Within hybrid DFT (HSE06), a substitutional O impurity at the C site in tetragonal yttrium dicarbide (#139) (1/16 substitution) is found to have a density of states within about 0.4 eV of the Fermi energy of 0.207 states/eV per atom. Within DFT (LDA), D03 Fe3Ga is found to have a density of states within about 0.4 eV of the Fermi energy of 1.107 states/eV per atom, a spin polarization ratio near the Fermi energy of -5.69 % and a maximum local spin moment of 2.265 μ_B. Experimentally, Fe3Ga (Fm-3m) has an ordered moment of 2.5 μB (for Fe).